With PET-OMAD-S+D3(BJ) (machine-learned potential), we obtain for rock-salt SrS in Fm-3m a volume of 25.6 Å³ per atom. Measurements on it find a volume of 27.27 Å³/atom (diffraction). With DFT-LDA, we obtain for Sb substituting for Te (site 4 of 4) in a sheet of Ga3Te2Se (1 in 12) (remark: doubtful) a total spin magnetic moment of the cell of 0.441 Bohr magnetons and a largest local spin magnetic moment μ_spin of 0.136 Bohr magnetons.